wurtzite InN (space group P6_3mc, no. 186), external pressure of 6 GPa by DFT-PBEsol => mean atomic volume 14.9 Å³ per atom [experimental value: InN (P63mc) at ambient pressure: volume = 15.39 Å³/atom (diffraction)]
Sc2InN3 (space group Immm, no. 71) by PET-MAD-S 1.6 (machine-learned potential) => mean atomic volume 11.8 Å³ per atom
rock salt LaP (space group Fm-3m, no. 225) by SCAN => mean atomic volume 27.8 Å³ per atom [experimental value: volume = 27.18 Å³/atom (diffraction)]
delafossite CuInO2, external pressure of 6 GPa by DFT-PBEsol => mean atomic volume 13.0 Å³ per atom [experimental value: CuInO2 (R-3m) at ambient pressure: volume = 13.60 Å³/atom (diffraction)]
ScAlN2 (space group P3m1, no. 156) by DFT-PBEsol => mean atomic volume 12.3 Å³ per atom
Zr2N2S (space group P-3m1), +1.5% biaxial strain in the (0001) plane by DFT-r2SCAN => mean atomic volume 14.9 Å³ per atom [experimental value: unstrained Zr2N2S (P-3m1): volume = 14.43 Å³/atom (diffraction)]
SrCd2Sb2 (space group P-3m1) by DFT-PBEsol => mean atomic volume 29.7 Å³ per atom [experimental value: volume = 30.04 Å³/atom (diffraction)]
GeC (space group R-3m, no. 166), under biaxial strain of +1.2% in the (0001) plane by DFT-PBEsol => mean atomic volume 12.5 Å³ per atom
calcite CaCO3 by DFT-PBE => mean atomic volume 12.7 Å³ per atom [experimental value: volume = 12.27 Å³/atom (diffraction)]
Cu2O (space group Pn-3m, no. 224), under biaxial strain of +1.5% in the (001) plane by rigid-ion Morse (force field) => mean atomic volume 12.9 Å³ per atom [experimental value: unstrained Cu2O (Pn-3m): volume = 12.97 Å³/atom (diffraction)]
Re3Ga (space group Pm-3n, no. 223) by r2SCAN+SOC => mean atomic volume 14.6 Å³ per atom
δ-TiH2 (space group Fm-3m, no. 225), under biaxial strain of -1% in the (001) plane by DFT-PBEsol => mean atomic volume 7.0 Å³ per atom [experimental value: unstrained TiH2 (Fm-3m): volume = 7.25 Å³/atom (diffraction)]